{"formula": "lutetium scandium oxide", "sg": "No. 156", "case": "Ti-on-Sc substitution, 1 in 6", "xc": "DFT (LDA)", "net spin magnetic moment per cell [μ_B]": 0.999, "maximum local spin moment [μ_B]": 0.724}
{"formula": "Mg2ZnSi3N6", "sg": "No. 8", "xc": "PBE+D3(BJ)", "ΔEf [eV/atom]": -0.80}
{"formula": "In2GaN3", "sg": "No. 156", "case": "Cd-on-In substitution (site 1 of 4), 6.25% Cd", "xc": "DFT (PBE)", "remark": "doubtful: the moment doesn't fit the electron count, so bands are partly filled on this k-mesh", "net spin magnetic moment per cell [μ_B]": 0.707, "maximum local spin moment [μ_B]": 0.128}
{"formula": "TiVO4", "sg": "No. 65", "xc": "SevenNet-0 (machine-learned potential)", "atomic volume [Å³ per atom]": 10.5}
{"formula": "ordered Hg0.5Mg0.5S", "sg": "No. 156", "case": "neutral Hg-on-Mg antisite, 36-atom cell", "xc": "GLLB-SC", "computed max. energy gap near EF [eV]": 1.667, "computed E_LUMO − E_HOMO [eV]": 1.667}
{"formula": "CdSb", "sg": "Pbca", "case": "(001) surface, 4.4 Å film", "xc": "DFT (LDA)", "E_vac − E_CBM [eV]": 3.66}
{"formula": "MnRuP2", "sg": "No. 11", "case": "(0 0 1) facet, 12.0 Å film", "xc": "DFT (PBE)", "remark": "doubtful", "density of states within about 0.2 eV of the Fermi energy [states/eV per atom]": 0.844}
{"formula": "ilmenite-type magnesium metagermanate", "case": "(0001) facet, 4.6 Å film", "xc": "DFT (PBEsol)", "surface energy per unit area [J m⁻²]": 1.06}
{"formula": "ThFe2", "sg": "No. 227", "xc": "DFT (PBEsol)", "density of states within about 0.4 eV of the Fermi energy [states/eV per atom]": 1.305, "spin polarization P close to the Fermi level [%]": -47.35, "maximum local spin moment [μ_B]": 1.663}
{"formula": "BaSr2PbO", "sg": "No. 123", "xc": "DFT (PBE)", "remark": "doubtful", "shear modulus (VRH average) [GPa]": 29.10, "isotropic Young's modulus in the Voigt–Reuss–Hill (VRH) scheme [GPa]": 69.75, "VRH Poisson's ratio": 0.199, "polycrystalline longitudinal sound velocity [km/s]": 3.614, "transverse elastic wave velocity in the polycrystal [km/s]": 2.216, "θD from elastic constants [K]": 234.3}
{"formula": "Co4Ni3Cu5", "sg": "No. 25", "xc": "DFT (r2SCAN)", "density of states within about 0.4 eV of the Fermi energy [states/eV per atom]": 0.791, "spin polarization P close to the Fermi level [%]": -61.61, "maximum local spin moment [μ_B]": 1.990}
{"formula": "LaCu2Ni3", "sg": "No. 191", "xc": "optB86b-vdW", "atomic volume [Å³ per atom]": 14.5}
{"formula": "Ti4Al2CN", "sg": "P-3m1", "case": "neutral C vacancy, 32-atom cell, from the pure elements", "xc": "PET-OMat-S (machine-learned potential)", "E_f [eV]": 2.89}
{"formula": "Mg6Te5Se", "sg": "P31m", "xc": "DFT (PBEsol)", "orientationally averaged electronic relative permittivity εr,∞": 5.486, "long-wavelength refractive index n∞ averaged over polarisation directions": 2.342, "ne − no": 0.030}
{"formula": "Hg2ZnTe3", "sg": "No. 44", "case": "(0 1 0) facet, 13.8 Å film", "xc": "PBE+D3", "E_vac − E_CBM [eV]": 4.04}
{"formula": "Ti2S2Se", "sg": "No. 164", "case": "free-standing 2D crystal, 2 layers", "xc": "DFT (PBEsol)", "workfunction [eV]": 4.70}
{"formula": "germanium(IV) selenide", "case": "Al-on-Ge substitution in a sheet, 12.5% Al", "xc": "DFT (PBE)", "computed max. energy gap near EF [eV]": 0.630, "computed E_LUMO − E_HOMO [eV]": 0.000}
{"formula": "Hf3CN2", "sg": "No. 164", "case": "neutral N vacancy defect, 24-atom cell", "xc": "DFT (r2SCAN)", "density of states within about 0.4 eV of the Fermi energy [states/eV per atom]": 0.264}
{"formula": "rhombohedral bismuth triselenide", "xc": "DFT (PBE)", "remark": "doubtful: it includes the strain energy of another functional's geometry", "ΔEf [eV/atom]": -0.37, "expt.": "formation enthalpy -140.2 kJ/mol (298 K)"}
{"formula": "cubic perovskite RbZnF3", "sg": "Pm-3m", "case": "Al substituting for Zn, 1 in 8", "xc": "PW91", "energy of substitution [eV]": -1.66}
{"formula": "orthorhombic platinum monosilicide", "sg": "No. 62", "case": "(0 0 1) facet, 12.0 Å film", "xc": "DFT (PBE)", "density of states within about 0.2 eV of the Fermi energy [states/eV per atom]": 0.294}
{"formula": "InGaAlAs3", "sg": "P3m1", "case": "(11-20) surface, 8.2 Å film", "xc": "revPBE", "ionization potential [eV]": 4.91}
{"formula": "thortveitite-type YDS", "xc": "DFT (PBEsol)", "density [g/cm3]": 4.034, "mean nearest-neighbour distance [Å]": 1.744, "lattice parameter a [Å]": 6.855, "b-axis lattice constant [Å]": 8.965, "length of lattice vector c [Å]": 4.736, "β (conventional cell) [degrees]": 101.8, "expt.": "density 4.05 g/cm³ (keiviite, monoclinic, thortveitite group), a = 6.875, b = 8.97, c = 4.721 Å (powder diffraction, on the paper's own axes)"}
{"formula": "CoCuAl2", "sg": "No. 123", "case": "(1 1 0) facet, 8.2 Å film", "xc": "MACE-MPA-0 (machine-learned potential)", "surface energy per unit area [J m⁻²]": 1.48}
{"formula": "Ge4SSeTe2", "sg": "No. 8", "case": "(0 1 0) facet, 10.0 Å film", "xc": "DFT (PBE)", "computed band-gap energy [eV]": 0.68}
{"formula": "TiGeO4", "sg": "Cmmm", "case": "(010) surface, 6.4 Å film", "xc": "SevenNet-0+D3(BJ) (machine-learned potential)", "surface energy per unit area [J m⁻²]": 0.86}
{"formula": "NiCuAl", "sg": "P3m1", "xc": "DFT (PBEsol)", "ΔEf [eV/atom]": -0.14}
{"formula": "Bi3SbTe6", "sg": "No. 8", "xc": "PBE0@PBE", "computed band-gap energy [eV]": 1.20}
{"formula": "CrMoN2", "sg": "No. 25", "case": "neutral Cr vacancy defect, 32-atom cell, from the pure elements", "xc": "WC", "remark": "doubtful: it includes the strain energy of another functional's geometry", "E_f [eV]": 1.02}
{"formula": "zinc monoselenide", "case": "slab model of the (110) surface, about 10 Å thick, with S for the outermost Se", "xc": "PBE+D3", "E_vac − E_CBM [eV]": 3.78}
{"formula": "Cu2TlS2", "sg": "No. 139", "case": "(1 0 1) facet, 3.6 Å film", "xc": "DFT (PBEsol)", "workfunction [eV]": 5.16}
{"formula": "ordered Zr0.5Ti0.5N", "sg": "No. 123", "case": "neutral Zr-on-Ti antisite, 32-atom cell", "xc": "PW91", "density of states within about 0.4 eV of the Fermi energy [states/eV per atom]": 0.373}